Task: estimate the DFT-PBEsol result for Mo₂NbCN₂ in P6̄m2.
Answer: elastic constant C33 844.3 GPa, elastic constant C44 225.1 GPa, free-carrier plasma energy averaged over all directions 4.175 eV, ωp (basal plane) 4.340 eV, intraband plasma energy for polarisation parallel to the c axis 3.821 eV and bulk resistivity × MFP, directional mean 14.05 10⁻¹⁶ Ω m²

As measured, HfB2 (P6/mmm) has a Poisson's ratio of 0.12 (298 K) and a Debye temperature of 550 K.
Task: estimate the DFT-PBEsol result for AlB2-type HfB2 in P6/mmm.
Answer: elastic constant C33 476.5 GPa, elastic constant C44 278.7 GPa, νH 0.134, polycrystalline longitudinal sound velocity 7.319 km s⁻¹, polycrystalline shear wave velocity 4.760 km s⁻¹ and Debye temperature ΘD from the average sound velocity 727.9 K

Task: estimate the DFT-PBEsol result for HfZrC₂ in P4/mmm (constrained to the ZrTaC₂ lattice).
Answer: elastic constant C33 681.5 GPa, elastic constant C44 174.1 GPa, free-carrier plasma energy averaged over all directions 3.334 eV, ωp (basal plane) 3.348 eV, intraband plasma energy for polarisation parallel to the c axis 3.305 eV and bulk resistivity × MFP, directional mean 29.10 10⁻¹⁶ Ω m²

Q: What does DFT-PBEsol give for WSiC₂ in P6₃mc?
A: The elastic constant C33 is 486.8 GPa, the elastic constant C44 is 82.99 GPa, the νH is 0.290, the polycrystalline longitudinal sound velocity is 6.765 km s⁻¹, the polycrystalline shear wave velocity is 3.680 km s⁻¹ and the Debye temperature ΘD from the average sound velocity is 541.0 K.

Task: estimate the DFT-PBEsol result for Cd₂MgS₃ in P3m1.
Answer: elastic constant C33 94.35 GPa, elastic constant C44 15.39 GPa, νH 0.367, polycrystalline longitudinal sound velocity 4.594 km s⁻¹, polycrystalline shear wave velocity 2.108 km s⁻¹ and Debye temperature ΘD from the average sound velocity 245.1 K

Q: What does DFT-PBEsol give for WTa₂CN₂ in P3m1?
A: The elastic constant C33 is 874.6 GPa, the elastic constant C44 is 264.3 GPa, the free-carrier plasma energy averaged over all directions is 1.596 eV, the ωp (basal plane) is 1.789 eV, the intraband plasma energy for polarisation parallel to the c axis is 1.115 eV and the bulk resistivity × MFP, directional mean is 64.35 10⁻¹⁶ Ω m².

Q: What does DFT-PBEsol give for chalcopyrite lithium indium telluride in I4̄2d?
A: The elastic constant C33 is 38.34 GPa, the elastic constant C44 is 14.91 GPa, the νH is 0.325, the polycrystalline longitudinal sound velocity is 2.873 km s⁻¹, the polycrystalline shear wave velocity is 1.463 km s⁻¹ and the Debye temperature ΘD from the average sound velocity is 153.1 K.

Q: What does DFT-PBEsol give for ZnIn2Se4 in I-4?
A: The elastic constant C33 is 50.22 GPa, the elastic constant C44 is 25.33 GPa, the νH is 0.267, the polycrystalline longitudinal sound velocity is 3.300 km s⁻¹, the polycrystalline shear wave velocity is 1.860 km s⁻¹ and the Debye temperature ΘD from the average sound velocity is 206.6 K.

Task: estimate the DFT-r2SCAN result for NbHf₂C₂N in P3m1.
Answer: elastic constant C33 498.5 GPa, elastic constant C44 201.3 GPa, free-carrier plasma energy averaged over all directions 4.518 eV, ωp (basal plane) 4.982 eV, intraband plasma energy for polarisation parallel to the c axis 3.404 eV and bulk resistivity × MFP, directional mean 15.82 10⁻¹⁶ Ω m²

When SnS2 (P-3m1) is measured, the C33 is 39 GPa (2H (also labelled 1T), trigonal berndtite, single crystal, 295 K, rho*v_L^2 from time-domain Brillouin scattering velocity).
Task: estimate the PBE+D3(BJ) result for 2H-SnS2 in P-3m1.
Answer: elastic constant C33 30.84 GPa, elastic constant C44 11.56 GPa and νH 0.235

Q: What does DFT-r2SCAN give for MoWTaP₃ in P3m1?
A: The elastic constant C33 is 488.6 GPa, the elastic constant C44 is 191.4 GPa, the free-carrier plasma energy averaged over all directions is 4.525 eV, the ωp (basal plane) is 4.114 eV, the intraband plasma energy for polarisation parallel to the c axis is 5.251 eV and the bulk resistivity × MFP, directional mean is 12.95 10⁻¹⁶ Ω m².

Task: estimate the DFT-PBEsol result for BiCsSe₂ in R3̄m.
Answer: elastic constant C33 63.57 GPa, elastic constant C44 23.24 GPa, νH 0.269, polycrystalline longitudinal sound velocity 3.110 km s⁻¹, polycrystalline shear wave velocity 1.748 km s⁻¹ and Debye temperature ΘD from the average sound velocity 180.4 K

Q: What does DFT-PBEsol give for Al₂ScN₃ in P3m1 (uniaxially strained by +3% along [0001])?
A: The elastic constant C33 is 353.3 GPa, the elastic constant C44 is 19.89 GPa, the strain energy is 10.59 meV atom⁻¹, the tension-positive uniaxial stress is 9.837 GPa and the νH is 0.346.

Q: What does DFT-PBEsol give for GaBAsSb in R3m (biaxial ε∥ = +0.8%, (0001) plane)?
A: The elastic constant C33 is 186.3 GPa, the elastic constant C44 is 48.93 GPa, the strain energy is 1.298 meV atom⁻¹, the direction-averaged in-plane stress σip (positive for tension) is 1.530 GPa, the νH is 0.206 and the polycrystalline longitudinal sound velocity is 5.251 km s⁻¹.

Q: What does DFT-r2SCAN give for VWHfC₂ in R3m?
A: The elastic constant C33 is 490.8 GPa, the elastic constant C44 is 145.7 GPa, the free-carrier plasma energy averaged over all directions is 4.256 eV, the ωp (basal plane) is 4.231 eV, the intraband plasma energy for polarisation parallel to the c axis is 4.304 eV and the bulk resistivity × MFP, directional mean is 15.66 10⁻¹⁶ Ω m².

Q: What does DFT-PBEsol give for Ca₂PI in R3̄m?
A: The elastic constant C33 is 56.97 GPa, the elastic constant C44 is 20.97 GPa, the νH is 0.240, the polycrystalline longitudinal sound velocity is 4.427 km s⁻¹, the polycrystalline shear wave velocity is 2.591 km s⁻¹ and the Debye temperature ΘD from the average sound velocity is 279.6 K.

Q: What does DFT-PBEsol give for RuWTiC in P6̄m2?
A: The elastic constant C33 is 514.1 GPa, the elastic constant C44 is 72.31 GPa, the νH is 0.325, the polycrystalline longitudinal sound velocity is 6.071 km s⁻¹, the polycrystalline shear wave velocity is 3.094 km s⁻¹ and the Debye temperature ΘD from the average sound velocity is 445.7 K.

Task: estimate the DFT-PBEsol result for Li₂CN₂ (lithium cyanamide) in I4/mmm.
Answer: elastic constant C33 141.6 GPa, elastic constant C44 6.84 GPa, νH 0.361, polycrystalline longitudinal sound velocity 6.872 km s⁻¹, polycrystalline shear wave velocity 3.201 km s⁻¹ and Debye temperature ΘD from the average sound velocity 473.6 K

Task: estimate the DFT-PBEsol result for GaInN₂ in R3m.
Answer: elastic constant C33 318.7 GPa, elastic constant C44 59.43 GPa, νH 0.302, empirical-model Hv 10.62 GPa, polycrystalline longitudinal sound velocity 6.132 km s⁻¹ and polycrystalline shear wave velocity 3.268 km s⁻¹

Task: estimate the DFT-PBEsol result for 3R-RhCuO₂.
Answer: elastic constant C33 423.9 GPa, elastic constant C44 27.11 GPa, νH 0.386, polycrystalline longitudinal sound velocity 5.912 km s⁻¹, polycrystalline shear wave velocity 2.544 km s⁻¹ and Debye temperature ΘD from the average sound velocity 378.7 K

Q: What does DFT-PBEsol give for ZrTiO4 in I41/amd?
A: The elastic constant C33 is 371.4 GPa, the elastic constant C44 is 31.46 GPa, the νH is 0.374, the polycrystalline longitudinal sound velocity is 7.709 km s⁻¹, the polycrystalline shear wave velocity is 3.453 km s⁻¹ and the Debye temperature ΘD from the average sound velocity is 503.8 K.

Task: estimate the DFT-r2SCAN result for Al₅RhMo₂ in P4/mmm.
Answer: elastic constant C33 254.2 GPa, elastic constant C44 95.86 GPa, νH 0.310, polycrystalline longitudinal sound velocity 6.581 km s⁻¹, polycrystalline shear wave velocity 3.455 km s⁻¹ and Debye temperature ΘD from the average sound velocity 468.4 K

In the lab, AlN (P63mc) shows a C33 of 390 GPa, a C44 of 118 GPa, a Poisson's ratio of 0.25 (ceramic, 298 K), a Vickers hardness of 12.01 GPa (298 K), a longitudinal speed of sound of 10127 m/s (wurtzite) and a transverse speed of sound of 6333 m/s (wurtzite).
Task: estimate the DFT-PBEsol result for wurtzite aluminum nitride in P6₃mc.
Answer: elastic constant C33 357.3 GPa, elastic constant C44 110.8 GPa, νH 0.253, empirical-model Hv 18.01 GPa, polycrystalline longitudinal sound velocity 10.54 km s⁻¹ and polycrystalline shear wave velocity 6.061 km s⁻¹

Q: What does DFT-r2SCAN give for NbC (niobium monocarbide) in P6₃/mmc (constrained to the NbN lattice)?
A: The elastic constant C33 is 653.9 GPa, the elastic constant C44 is 66.71 GPa, the free-carrier plasma energy averaged over all directions is 5.750 eV, the ωp (basal plane) is 5.094 eV, the intraband plasma energy for polarisation parallel to the c axis is 6.877 eV and the bulk resistivity × MFP, directional mean is 7.705 10⁻¹⁶ Ω m².